First-principles data

We ran B3LYP on Fe2Ge3 [P-4c2] and found that its spin moment of Fe is 2.60 μB.

When trigonal Ca(OH)2 [P-3m1] is calculated with HSE06+D3, the isotropic shear modulus is 24.9 GPa, the isotropic Young's modulus is 62.3 GPa, the isotropic Poisson's ratio is 0.253, the elastic constant C11 is 113 GPa, the elastic constant C12 is 36.1 GPa and the elastic constant C13 is 14.4 GPa. Experiment gives it a shear modulus of 20.9 GPa (single crystal, Brillouin scattering), a Young's modulus of 52.2 GPa (single crystal, Brillouin scattering), a Poisson's ratio of 0.23 (single crystal, Brillouin scattering), a C11 of 99.28 GPa (portlandite), a C12 of 32 GPa (portlandite, single crystal, Brillouin spectroscopy) and a C13 of 8.9 GPa (single crystal, Brillouin scattering).

We ran HSE06+D3 on rutile (TiO2) and found that its volume is 10.1 Å³/atom. As measured, it has a volume of 10.40 Å³/atom (diffraction).

We ran DFT (LDA) on tetragonal TiBe12 [I4/mmm] and found that its elastic constant C33 is 319 GPa, its elastic constant C44 is 137 GPa and its elastic constant C66 is 124 GPa.

We ran r2SCAN+D3 on euclase (BeAlSiO4(OH)) and found that its formation energy is -2.81 eV/atom. Experimentally, it has a formation enthalpy of -2533 kJ/mol (euclase, 298 K).

We ran DFT (r2SCAN) on half-Heusler LaPdBi and found that its bulk modulus is 75 GPa.

When spinel CdCr2O4 [Fd-3m] is calculated with r2SCAN+rVV10 (remark: in its own antiferromagnetic order), the magnetic moment is 0.00 μB/atom.

We ran SCAN on monoclinic In6S7 [P21/m] and found that its volume is 23.3 Å³/atom. When it is measured, the volume is 22.86 Å³/atom (diffraction).